With HSE, we obtain for CsSnGaF$_{6}$ (P1, no. 1) (remark: doubtful: this method may have relaxed the cell to another structure than the given one) a calculated minimum direct energy gap of 6.050 eV.
In the lab, unstrained YNbO4 (monoclinic fergusonite, C2/c) shows a band gap of 4.56 eV (powder, 300 K, diffuse reflectance). With HSE, we obtain for YNbO$_{4}$ (P2/c, no. 13) (ε_[100] = -1.2%, uniaxial) a calculated minimum direct energy gap of 5.418 eV, an elastic strain energy of 1.393 meV per atom and a σ$_{uniaxial}$ (tensile > 0) of -3.041 GPa.
Calculations on In$_{2}$Ga$_{2}$AsP$_{3}$ (R3m, no. 160) (under 1 GPa) with r2SCAN0 yield a calculated minimum direct energy gap of 1.658 eV.
Calculations on ZrTeS4 (P2/m) with DFT-LDA yield a calculated minimum direct energy gap of 1.076 eV.
Calculations on AcSBr (P4/nmm) (-2.4% uniaxial strain along [001]) with r²SCAN yield a calculated minimum direct energy gap of 3.824 eV.
With GGA-PBEsol, we obtain for Ga3Al2BAs6 (P3m1) (+0.8% biaxial strain in the (0001) plane) (remark: doubtful: the gap is so narrow that the bands may be crossed or inverted) a calculated minimum direct energy gap of 0.051 eV.
With HSE, we obtain for BaCdO2 (P3121) a calculated minimum direct energy gap of 2.996 eV.
Calculations on ScInAl2N4 (C2/m) (+1.6% biaxial strain in the (100) plane) with HSE yield a calculated minimum direct energy gap of 3.366 eV.
Calculations on Rb$_{3}$AuC$_{4}$N$_{4}$ (R3c, no. 161) with r2SCAN0 yield a calculated minimum direct energy gap of 6.561 eV.
With LDA (VWN), we obtain for CsCuTe (P6$_{3}$/mmc, no. 194) a calculated minimum direct energy gap of 0.407 eV.
With r²SCAN, we obtain for YAgO$_{2}$ (P6$_{3}$/mmc, no. 194) (under 4 GPa) a calculated minimum direct energy gap of 3.347 eV.
When Cu2GaAlTe4 (alloy, I-42d) is measured, the band gap is 1.42 eV (nanostructure). With r²SCAN, we obtain for Cu$_{2}$GaAlTe$_{4}$ (I$\bar{4}$, no. 82) a calculated minimum direct energy gap of 1.059 eV.
Calculations on In$_{2}$Te$_{5}$ (I4/m, no. 87) with HSE yield a calculated minimum direct energy gap of 1.755 eV.
Calculations on InAl3Sb4 (Pmm2) with HISS yield a calculated minimum direct energy gap of 1.916 eV.
With HSE, we obtain for Cu2ZnSiS2Te2 (C2) (+0.75% biaxial strain in the (001) plane) a calculated minimum direct energy gap of 1.792 eV, an elastic strain energy of 0.760 meV per atom and a mean in-plane normal stress in the tension-positive convention of 0.724 GPa.
Experimentally, Sr2Ta2O7 (Cmcm) has a band gap of 4.5 eV. Calculations on Sr$_{2}$Ta$_{2}$O$_{7}$ (C2/m, no. 12) with HSE yield a calculated minimum direct energy gap of 6.299 eV.
With HSE, we obtain for Pb$_{3}$CdSnS$_{5}$ (R3m, no. 160) (ε_[0001] = -1%, uniaxial) a calculated minimum direct energy gap of 0.736 eV, an elastic strain energy of 0.481 meV per atom and a σ$_{uniaxial}$ (tensile > 0) of -0.615 GPa.
With r²SCAN, we obtain for ZnAlGaSe2STe (P1) a calculated minimum direct energy gap of 2.274 eV.
When unstrained CdGeP2 (I-42d) is measured, the band gap is 1.8 eV. Calculations on chalcopyrite CdGeP$_{2}$ (I$\bar{4}$2d, no. 122) (biaxial ε$_{∥}$ = -2%, (110) plane) with HSE yield a calculated minimum direct energy gap of 1.805 eV, an elastic strain energy of 8.324 meV per atom and a mean in-plane normal stress in the tension-positive convention of -2.994 GPa.
With PBE0, we obtain for Bi$_{2}$AsPSe$_{8}$ (P1, no. 1) a calculated minimum direct energy gap of 2.121 eV.
With PBEsol+D3(BJ), we obtain for CsKLi$_{2}$Te$_{2}$ (P$\bar{3}$m1, no. 164) a calculated minimum direct energy gap of 2.623 eV.
Calculations on Li$_{6}$PO$_{5}$I (F$\bar{4}$3m, no. 216) with DD-r2SCANH yield a calculated minimum direct energy gap of 8.829 eV.
With HSE, we obtain for BaSrHgSb$_{2}$ (Cmc2$_{1}$, no. 36) a calculated minimum direct energy gap of 0.581 eV and an orientationally averaged effective hole mass (harmonic average) of 0.179 m₀.
Calculations on NaPN$_{2}$ (Fd$\bar{3}$m, no. 227) with BLYP yield a calculated minimum direct energy gap of 0.280 eV.